| Compound | Space group | System | Method | Remark | Result | lab value |
|---|---|---|---|---|---|---|
| SrPtP | #187 | - | HISS | - | density of states within about 0.2 eV of the Fermi level 0.343 states/eV per atom; mean Fermi velocity 7.753 10⁵ m/s | - |
| Ta₂Si | #164 | (101̄0) biaxial strain, ε = -1% | LDA | - | density of states within about 0.2 eV of the Fermi level 0.431 states/eV per atom; mean Fermi velocity 5.094 10⁵ m/s | - |
| Ti₂VAu | #40 | - | HSE | doubtful: the average over energy may be far from the value at the Fermi level itself, and can even change the other way | density of states within about 0.2 eV of the Fermi level 0.602 states/eV per atom | - |
| CeScSi | #139 | - | PBEsol+U | - | density of states within about 0.2 eV of the Fermi level 3.090 states/eV per atom; spin polarisation near the Fermi level 49.79 %; largest spin moment on one atom 0.674 μB | CeScSi (P-1): ordered moment = 1.51 μB (for Ce, 1.5 K, neutron powder diffraction) |
| Pd₂Ni₂GeSi | #99 | - | r²SCAN-L | - | density of states within about 0.2 eV of the Fermi level 0.163 states/eV per atom | - |
| TaWMoAs₃ | #146 | - | vdW-DF-cx | - | density of states within about 0.2 eV of the Fermi level 0.586 states/eV per atom | - |
| FeNiP | #189 | sheared by +5.4% between the [112̄0] and [0001] axes | r²SCAN+rVV10 | - | density of states within about 0.2 eV of the Fermi level 0.624 states/eV per atom; spin polarisation near the Fermi level -34.06 %; largest spin moment on one atom 2.317 μB; energy relative to the unstrained cell 9.181 meV/atom; shear stress 4.995 GPa | - |
| LuAuSi | #194 | lattice parameters set to LaAuSi values | WC | - | density of states within about 0.2 eV of the Fermi level 0.456 states/eV per atom | - |
| Sc₆Ga₂C | #225 | lattice parameters set to Sc₆Ga₂O values | GGA-PBEsol | doubtful: the average over energy may be far from the value at the Fermi level itself, and can even change the other way | density of states within about 0.2 eV of the Fermi level 0.737 states/eV per atom | - |
| FeCoAl₂ | #225 | at 5 GPa | GGA-PBEsol | - | density of states within about 0.2 eV of the Fermi level 0.889 states/eV per atom; mean Fermi velocity 2.972 10⁵ m/s; shear modulus (Hill average) 137.2 GPa; Young's modulus (Hill average) 339.5 GPa; elastic constant C11 356.1 GPa; elastic constant C12 145.7 GPa | - |
| Cd₄SnSe₅ | #139 | uniaxial [110] strain of -2% | LDA | - | density of states within about 0.2 eV of the Fermi level 0.188 states/eV per atom; energy relative to the unstrained cell 2.938 meV/atom; uniaxial stress, positive in tension -2.292 GPa | - |
| BaAuZn₂Ga | #44 | at 2 GPa | HISS+SOC | - | density of states within about 0.2 eV of the Fermi level 0.370 states/eV per atom | - |
| Pd₄CuGaAs | #123 | - | r²SCAN | doubtful | density of states within about 0.2 eV of the Fermi level 0.478 states/eV per atom | - |
| MgNiGa | I4mm | - | rMGGAC | - | density of states within about 0.2 eV of the Fermi level 0.370 states/eV per atom; mean Fermi velocity 6.048 10⁵ m/s | - |
| TiCuGaAl | Pmmm | - | GGA-PBEsol | - | density of states within about 0.2 eV of the Fermi level 0.432 states/eV per atom; mean Fermi velocity 4.714 10⁵ m/s; shear modulus (Hill average) 79.48 GPa; Young's modulus (Hill average) 198.1 GPa; Drude plasma energy (mean over directions) 4.599 eV; resistivity times mean free path, ρλ (mean over directions) 13.30 10⁻¹⁶ Ω m² | - |
| LuTaAs₂ | #194 | - | GGA-PBEsol | - | density of states within about 0.2 eV of the Fermi level 0.076 states/eV per atom; shear modulus (Hill average) 70.26 GPa; Young's modulus (Hill average) 177.9 GPa; elastic constant C11 200.6 GPa; elastic constant C12 89.37 GPa; elastic constant C13 90.53 GPa | - |